Calculated properties

With mBEEF, we obtain for Cd<sub>4</sub>Bi<sub>2</sub>O [No. 139] a calculated band gap of 0.00 eV.

Calculations on CoRh<sub>2</sub>Se<sub>2</sub>S<sub>2</sub> [No. 74] with HSE06 yield a density of states within about 0.4 eV of the Fermi level of 0.472 states/eV per atom.

With OFR2, we obtain for Mn<sub>3</sub>N<sub>2</sub> [No. 139] (+1% biaxial strain in the (001) plane) (remark: not the ground state) a density of states within about 0.2 eV of the Fermi level of 0.688 states/eV per atom, a spin polarisation near the Fermi level of -37.41 % and a largest spin moment on one atom of 2.838 μB. In experiments on unstrained Mn3N2 (I4/mmm), the ordered moment is 3.4 μB (for Mn, 11 K, neutron powder diffraction).

With PET-MAD-S 1.6 (machine-learned potential), we obtain for Ti6Ge2Si [P-62m] a bulk modulus of 125 GPa.

Calculations on V<sub>6</sub>C<sub>3</sub>P [No. 146] with PBEsol yield a volume of 10.9 Å³ per atom.

With N12, we obtain for ZnMoCl<sub>6</sub> [No. 148] (remark: doubtful: it includes the strain energy of another functional's geometry) an energy of formation of -0.79 eV per atom.

Calculations on HgBr [No. 139] with evGW@r2SCAN yield a calculated band gap of 4.14 eV.

With r2SCAN+rVV10, we obtain for Ni<sub>2</sub>CuAuSe<sub>8</sub> [No. 12] an energy of formation of -0.19 eV per atom.

Calculations on KUF6 [R-3] with N12 (remark: without LO-TO splitting) yield a top optical phonon of 598 cm⁻¹.

Calculations on VMo<sub>4</sub>S<sub>4</sub>Se<sub>6</sub> [No. 156] with LDA yield a calculated band gap of 0.00 eV.

With PET-OMAD-S (machine-learned potential), we obtain for B<sub>2</sub>PN [No. 35] (Pmm2 order with 67% unlike pairs) (remark: doubtful: it includes the strain energy of another functional's geometry) an energy relative to the Amm2 order of 1.724 meV/atom.

With r2SCAN+D3(BJ)-ATM, we obtain for Y<sub>4</sub>SeTe<sub>2</sub> [No. 166] a volume of 28.7 Å³ per atom.

With SevenNet-l3i5 (machine-learned potential), we obtain for EuAuTeF [P4/nmm] (remark: without LO-TO splitting) a top optical phonon of 238 cm⁻¹.

With HSE06, we obtain for ScIn3N4 [P-43m] a Poisson's ratio (Hill average) of 0.334, a longitudinal speed of sound in a polycrystal of 5.989 km/s, a transverse speed of sound in a polycrystal of 2.992 km/s and an elastic Debye temperature of 403.2 K.

With TM, we obtain for GeO<sub>2</sub> [No. 225] (remark: doubtful: it includes the strain energy of another functional's geometry) an energy of formation of -1.13 eV per atom. Measurements on GeO2 (phase not stated) find a formation enthalpy of -131.7 kcal/mol (298 K).

Calculations on Sc<sub>6</sub>ZrSnO<sub>2</sub> [No. 8] with r2SCAN yield a volume of 18.7 Å³ per atom.